PBE predicts that cadmium mercury zinc telluride (Cd3HgZn2Te6) in P3m1, No. 156 (at 4.5 GPa) has a relative volume change of -9.207 %.

PBE gives Cs3Sb2I9 in P-3m1 (+1.6% biaxial strain in the (0001) plane) a cell length a of 8.802 Å, a c lattice constant of 10.52 Å, a mass per unit volume of 4.197 g/cm3, an average nearest-neighbor distance of 3.274 Å, a minimum first-shell distance around I of 2.917 Å and a longest I bond length in the first coordination shell of 3.195 Å. Measurements on unstrained Cs3Sb2I9 (layered polymorph, P-3m1) find a = 8.407, c = 10.399 Å (300 K, powder XRD).